{"formula": "ordered Ge0.5Si0.5O2", "sg": "P63", "case": "under 6 GPa pressure", "xc": "WC", "V/N [Å³ per atom]": 15}
{"formula": "IrNi3Sn4", "sg": "R3m", "xc": "RPBE", "V/N [Å³ per atom]": 18}
{"formula": "Mg3H4O5", "sg": "P-3m1", "xc": "MACE-MPA-0+D3(BJ) (machine-learned potential)", "G_VRH [GPa]": 45.55, "Hill Young's modulus EH [GPa]": 113.6, "c11 [GPa]": 208.0, "c12 [GPa]": 64.74, "c13 [GPa]": 14.14, "c33 [GPa]": 115.5}
{"formula": "NaBr", "sg": "P63/mmc", "case": "starting from the P-62m structure", "xc": "AM05", "Debye temperature ΘD from the average sound velocity [K]": 185.8, "measured": "NaBr (phase not stated): Debye temperature = 225 K (limit as T approaches 0 K)"}
{"formula": "SnSe", "case": "ultrathin sheet, both in-plane lattice constants changed by -2%", "xc": "r2SCAN", "remark": "doubtful: it relaxed to a cell whose proportions differ from the given one's by over 8%", "electron effective mass [mₑ]": 0.18}
{"formula": "hexagonal CrSi2", "case": "under 1.5 GPa pressure", "xc": "r2SCAN", "dilatation ΔV/V [%]": -0.672}
{"formula": "AlB3N2Sb2", "sg": "Pmm2", "xc": "PBEsol", "DOS within ~0.2 eV of EF [states/eV per atom]": 0.104}
{"formula": "BaMnSb2", "sg": "I4/mmm", "case": "+1.5% uniaxial strain along [110], other dimensions held", "xc": "PBE", "mean nearest-neighbor separation [angstrom]": 3.063, "min. Mn–1NN distance [angstrom]": 2.745, "first-shell Mn bond distance (max.) [angstrom]": 2.745}
{"formula": "Nb5Cu4Si4", "sg": "I4/m", "case": "+0.5% (001) biaxial strain", "xc": "PBE", "V/N [Å³ per atom]": 15, "measured": "unstrained Nb5Cu4Si4 (I4/m): volume = 14.38 Å³/atom (diffraction)"}
{"formula": "Ti2S3Se", "case": "sheet, -2% uniaxial strain along a shortest lattice vector", "xc": "LDA", "unit cell dimension a [angstrom]": 3.224, "b lattice parameter [angstrom]": 5.738, "mean nearest-neighbor separation [angstrom]": 2.384, "thickness t measured between outermost atomic centres [angstrom]": 3.150, "min. Ti–1NN distance [angstrom]": 2.344, "first-shell Ti bond distance (max.) [angstrom]": 2.575}
{"formula": "Ru3PtNiSi5", "sg": "P4mm", "xc": "PBE", "unit cell dimension a [angstrom]": 2.955, "unit cell dimension c [angstrom]": 14.66, "crystallographic density Dx [g/cm³]": 9.043, "mean nearest-neighbor separation [angstrom]": 2.526}
{"formula": "rock-salt GeSe", "sg": "Fm-3m", "xc": "PBEsol", "longitudinal sound velocity vl (polycrystalline) [km s⁻¹]": 4.759, "speed of sound (shear waves, polycrystal) [km s⁻¹]": 2.875, "Debye temperature ΘD from the average sound velocity [K]": 339.9}
{"formula": "ordered Mg0.5Zn0.5O", "sg": "P3m1", "case": "+1% (0001) biaxial strain", "xc": "PBE", "V/N [Å³ per atom]": 12}
{"formula": "SnSi3O8", "sg": "Cmmm", "xc": "r2SCAN", "calculated lowest direct bandgap [eV]": 4.310}
{"formula": "SnPbSeTe", "sg": "P21/m", "case": "+2.4% biaxial strain in (100), no Poisson relaxation", "xc": "LDA", "avg. in-plane stress (+ = tension) [GPa]": 2.356}
{"formula": "HgZn5S6", "sg": "P3m1", "xc": "MS2", "electron effective mass [mₑ]": 0.19}
{"formula": "ScGaIn2N4", "sg": "P-42m", "xc": "PBEsol", "crystallographic density Dx [g/cm³]": 5.910, "mean nearest-neighbor separation [angstrom]": 2.034, "unit cell dimension a [angstrom]": 4.858, "unit cell dimension c [angstrom]": 4.766, "mean In-site bond distance (CN = 4) [angstrom]": 2.154}
{"formula": "rhombohedral CsGeBr3", "xc": "PBEsol+D3", "remark": "doubtful: this method may have relaxed the cell to another structure than the given one", "bulk modulus K [GPa]": 32}
{"formula": "Ir2GaSb", "sg": "P-6m2", "xc": "PBEsol", "V/N [Å³ per atom]": 18}
{"formula": "TaTe4", "sg": "P4/mcc", "xc": "PBE", "G_VRH [GPa]": 19.50, "Hill Young's modulus EH [GPa]": 48.78, "c11 [GPa]": 67.99, "c12 [GPa]": 17.43, "c13 [GPa]": 8.05, "c33 [GPa]": 91.64}
{"formula": "GeSi3", "sg": "P3m1", "xc": "PET-MAD-S 1.6 (machine-learned potential)", "V/N [Å³ per atom]": 21}
{"formula": "wurtzite ZnTe", "sg": "P63mc", "case": "+1% biaxial strain in (0001), no Poisson relaxation", "xc": "PBE+D3(BJ)", "E(ε) − E(0) [meV per atom]": 2.082, "avg. in-plane stress (+ = tension) [GPa]": 1.157}
{"formula": "ordered Hf0.75Zr0.25O2", "sg": "Amm2", "xc": "GLLB-SC", "remark": "doubtful", "orientationally averaged effective hole mass (harmonic average) [mₑ]": 1.200}
{"formula": "FeNiB2", "sg": "Pmn21", "case": "+0.75% uniaxial strain along [100]", "xc": "PBE", "remark": "doubtful", "DOS within ~0.2 eV of EF [states/eV per atom]": 0.331}
{"formula": "ZnSiP2", "sg": "Pmm2", "xc": "PBE+U", "remark": "doubtful: it includes the strain energy of another functional's geometry", "relative energy E_rel (reference: I-42d ordering) [meV per atom]": 46.94}
{"formula": "Ga3PAs2", "sg": "P3m1", "case": "-1.5% biaxial strain in the (0001) plane", "xc": "PBE", "out-of-plane strain ε⊥ for the (0001) orientation [%]": 0.635}
{"formula": "NbSi2C3", "sg": "P3m1", "xc": "r2SCAN+rVV10", "formation energy per atom [eV atom⁻¹]": 0.4}
{"formula": "WTaS4", "case": "ultrathin sheet", "xc": "PBE", "DOS within ~0.2 eV of EF [states/eV per atom]": 0.408}
{"formula": "L10 MnGa", "case": "+1.5% biaxial strain in (001), no Poisson relaxation", "xc": "PBEsol", "DOS within ~0.2 eV of EF [states/eV per atom]": 0.475, "Fermi-surface average of vF [10⁵ m/s]": 5.126, "spin polarization P close to the Fermi level [%]": -29.33, "largest atomic spin magnetic moment [Bohr magnetons]": 2.412, "avg. in-plane stress (+ = tension) [GPa]": 5.203}
{"formula": "PtFeCo3Ni3", "sg": "P4mm", "case": "-0.5% (001) biaxial strain", "xc": "PET-OMat-S (machine-learned potential)", "E(ε) − E(0) [meV per atom]": 0.456, "avg. in-plane stress (+ = tension) [GPa]": -1.274}
{"formula": "MoSSe", "case": "ultrathin sheet, both in-plane lattice constants changed by -3%", "xc": "Stillinger-Weber (force field)", "wavenumber of the lowest-lying optical phonon at the Brillouin zone centre (negative if imaginary) [cm^-1]": 134.8}
{"formula": "PtCuAl4", "sg": "P4/mmm", "xc": "PBEsol", "crystallographic density Dx [g/cm³]": 6.084, "mean nearest-neighbor separation [angstrom]": 2.523, "unit cell dimension a [angstrom]": 4.195, "unit cell dimension c [angstrom]": 5.685, "mean Pt-site bond distance (CN = 10) [angstrom]": 2.609}